* MgBeSi₂As₄ (space group I-4): r2SCAN meta-GGA C16 0.0 GPa
* BaAg₂SiTe₂Se₂ (space group C2): r2SCAN+rVV10 and r2SCAN C46 -1.4 GPa
* Zn4Se3S (space group P-43m): r2SCAN meta-GGA C11 94.0 GPa, C12 55.4 GPa, C44 43.2 GPa
* BaTeS₂ (space group Imm2): r2SCAN+rVV10 and r2SCAN C44 20.7 GPa, C55 19.0 GPa, C66 8.6 GPa
* Ag₂MgGeS₄ (space group Pmn2₁): r2SCAN meta-GGA C44 13.8 GPa, C55 15.0 GPa, C66 13.3 GPa
* Ag₂Al₂TeS₃ (space group C2): r2SCAN meta-GGA C46 -2.8 GPa
* MgNiPdF₆ (space group P4₂nm): r2SCAN+U and HSE06 C11 129 GPa, C12 108 GPa, C13 83.2 GPa, C33 194 GPa, C44 32.7 GPa, C66 93.2 GPa
* AgCrP₂Se₆ (space group C2): r2SCAN+rVV10 and PBEsol+U C46 -0.7 GPa
* CoSbS (space group P2₁3): r2SCAN meta-GGA C11 269 GPa, C12 44.3 GPa, C44 81.7 GPa
* BaFe₂O(BO₃)₂ (space group R32): r2SCAN+U and HSE06 C11 139 GPa, C12 63.6 GPa, C13 65.0 GPa, C33 105 GPa, C44 7.1 GPa, C14 3.0 GPa
* Sr₂GeS₄ (space group Ama2): r2SCAN+rVV10 and r2SCAN C44 21.0 GPa, C55 19.6 GPa, C66 21.9 GPa
* Ag5CuF8 (space group I-4): r2SCAN and HSE06 C11 108 GPa, C12 63.7 GPa, C13 50.8 GPa, C33 69.2 GPa, C44 6.1 GPa, C66 30.0 GPa
* Sr₃WN₄ (space group Pmn2₁): r2SCAN meta-GGA C44 38.7 GPa, C55 41.5 GPa, C66 3.9 GPa
* Ag2MgGeSe4 (space group I-4): r2SCAN+rVV10 and r2SCAN C11 67.0 GPa, C12 49.4 GPa, C13 49.1 GPa, C33 62.4 GPa, C44 12.9 GPa, C66 20.6 GPa
* WMoO6 (space group Amm2): r2SCAN meta-GGA C44 41.8 GPa, C55 65.0 GPa, C66 64.2 GPa
* Gd₂Ti₂O₇ (space group Cmc2₁): r2SCAN and HSE06 C44 35.5 GPa, C55 108 GPa, C66 67.8 GPa
* NaBrO₃ (space group P2₁3): r2SCAN meta-GGA C11 62.5 GPa, C12 17.6 GPa, C44 16.7 GPa [experimental value: C11 = 54.78 GPa (single crystal), C12 = 16.76 GPa (single crystal), C44 = 15.1 GPa (298 K, ultrasonic pulse superposition)]
* Hf₂Ni₂AlBi (space group I-42d): r2SCAN meta-GGA C11 249 GPa, C12 73.7 GPa, C13 69.9 GPa, C33 244 GPa, C44 74.9 GPa, C66 74.7 GPa
* AgZnGaSe3 (space group Cm): r2SCAN+rVV10 and r2SCAN C46 -7.5 GPa
* wurtzite-derived Zn₃MoN₄: r2SCAN meta-GGA C11 252 GPa, C12 124 GPa, C13 107 GPa, C22 249 GPa, C23 106 GPa, C33 273 GPa
* Ag₂MgSnS₄ (space group I-4): r2SCAN meta-GGA C16 -0.2 GPa
* CuCNH2S2 (space group P212121): r2SCAN meta-GGA C44 12.5 GPa, C55 18.8 GPa, C66 22.2 GPa
* NH4FePO4·H2O (space group Pc): r2SCAN+U+rVV10 and HSE06 C46 2.7 GPa
* Mg₂FeNbO₆ (space group R3): r2SCAN+U and HSE06 C15 1.4 GPa
* magnesiotaaffeite-2N'2S (Mg₃BeAl₈O₁₆): r2SCAN meta-GGA C11 375 GPa, C12 137 GPa, C13 98.4 GPa, C33 421 GPa, C44 103 GPa
* CsNbB₂O₆ (space group Pmn2₁): r2SCAN meta-GGA C11 164 GPa, C12 31.3 GPa, C13 33.2 GPa, C22 84.7 GPa, C23 25.9 GPa, C33 96.8 GPa
* Ag₂PbGeS₄ (space group Ama2): r2SCAN meta-GGA C44 18.5 GPa, C55 11.9 GPa, C66 5.5 GPa
* Bi₁₂SnO₂₀ (space group I23): r2SCAN meta-GGA C11 127 GPa, C12 27.3 GPa, C44 26.3 GPa
* Ag₂MgTiS₄ (space group I-4): r2SCAN meta-GGA C11 73.9 GPa, C12 54.0 GPa, C13 54.3 GPa, C33 69.9 GPa, C44 15.2 GPa, C66 16.9 GPa
* SiTe (space group Cmc2₁): r2SCAN+rVV10 and r2SCAN C44 9.8 GPa, C55 9.3 GPa, C66 25.5 GPa
* SnGeSi₂ (space group I-42d): r2SCAN meta-GGA C11 124 GPa, C12 47.2 GPa, C13 47.6 GPa, C33 122 GPa, C44 62.9 GPa, C66 62.8 GPa
* AlVMoO₆ (space group P4₂nm): r2SCAN+U and HSE06 C11 356 GPa, C12 215 GPa, C13 176 GPa, C33 417 GPa, C44 148 GPa, C66 233 GPa